Within rSCAN, LaB6 (space group Pm-3m) is found to have a DOS near E_F (about ±0.2 eV) of 0.124 states/eV per atom.
Within GGA-PBEsol, CuC2N3 (space group Pnma) ((001) biaxial strain, ε = -1%) (remark: doubtful) is found to have a m_h* (harmonic average over directions) of 1.136 m0.
Within r²SCAN, Rh2CoPb (space group I4/mmm) (+1.5% shear strain between [001] and [100]) (remark: doubtful: it relaxed to a cell whose proportions differ from the given one's by over 8%) is found to have a magnetic moment of 0.62 μB/atom.
Within r²SCAN, Nb5V2 intermetallic (space group I4/mmm) ((001) biaxial strain, ε = -2.4%) is found to have a perpendicular strain ε_⊥ along the (001) normal of 2.616 %.
Within rev-vdW-DF2, InVSbF6 (space group P3) (120-degree spiral spin configuration) is found to have a magnetic moment of 0.00 μB/atom.
Within r²SCAN+D3(BJ), C5H5Cl3Ti (space group P2_1/m) is found to have a calculated min. direct gap of 2.805 eV.
Y12TlSn3 (space group P4/mmm) was studied in HSE (remark: doubtful: it includes the strain energy of another functional's geometry), where its formation energy equals -0.39 eV/atom.
Within DFT-LDA, the yttrium scandium aluminum oxide Y2ScAlO6 (space group R-3) is found to have a conduction-band effective mass of 0.85 m0.
Within GGA-PBEsol, CaBa3Te2Se2 (space group Pm) is found to have a ΔE relative to the Cmmm configuration of -38.65 meV per atom.
Sc4Pt3Zn intermetallic (space group P4/mmm) ((001) biaxial strain, ε = +1.6%) was studied in TPSS, where its calculated VBM–CBM gap equals 0.00 eV.
Within M08-SO, the lead cadmium selenide Pb3CdSe4 (space group Amm2) (pressurized to 3 GPa) (remark: doubtful) is found to have a k (589 nm) of 0.000.
C6H2Cl2O4 (space group P2_1/c) ((001) biaxial strain, ε = -1%) was studied in r²SCAN+D3(BJ), where its conduction-band effective mass equals 2.92 m0.
the iron hafnium silicide FeHf2Si2 (space group Immm) was studied in GGA-PBEsol, where its bulk elastic modulus equals 184 GPa.
La3CuTiSe7 (space group P63) was studied in r²SCANh, where its calculated min. direct gap equals 2.277 eV.
Measurements on unstrained InNi3 (P63/mmc) find a band gap of 0 eV (a metal, no gap). D019 InNi3 (-0.8% strain applied along the [0001] axis) was studied in HSEsol, where its calculated VBM–CBM gap equals 0.00 eV.
stannite-type SnHgCu2Te4 ((100) biaxial strain, ε = +3%) was studied in optPBE-vdW, where its volume equals 32.5 Å^3/atom.